First-principles data

* Mg2Ni3Si in R-3m, -1% uniaxial strain along [0001]: PET-MAD-S 1.6 (machine-learned potential) cell volume per atom 12.8 A^3/atom
* CrB-type YGe in Cmcm: r²SCAN cell volume per atom 22.7 A^3/atom
* 15R-ZnS, -1.5% uniaxial strain along [0001]: GGA-PBEsol cell volume per atom 19.1 A^3/atom [measured: unstrained ZnS (15-layer polytype, R3m): volume = 19.85 Å³/atom (diffraction)]
* Mg2Sn2PAs3 in P1, no. 1: r²SCAN cell volume per atom 26.9 A^3/atom
* Ca2Sc3Se6 in C2/m: r2SCAN+D3(BJ)-ATM cell volume per atom 24.0 A^3/atom
* hafnium vanadium silicide HfVSi in P4/nmm, no. 129: DFT-LDA cell volume per atom 15.2 A^3/atom
* aluminum tin sulfide Al2SnS in I-42d, no. 122: SevenNet-0 (machine-learned potential) cell volume per atom 23.9 A^3/atom
* Y12InSn3 intermetallic in P4/mmm, no. 123: SevenNet-0 (machine-learned potential) cell volume per atom 28.8 A^3/atom